Compound	Symmetry	lab value	Theory	Maximum atomic magnetic moment μ_max [μB]	net magnetization [T]	Energetic preference for ferromagnetism over the lowest-lying alternative ordering [meV per magnetic atom]
CaCu3Ge4O12	Im-3	ordered moment 1.1 μB (polycrystal, for Cu, 5 K, SQUID saturation magnetization per Cu)	r²SCAN	0.68	0.19	1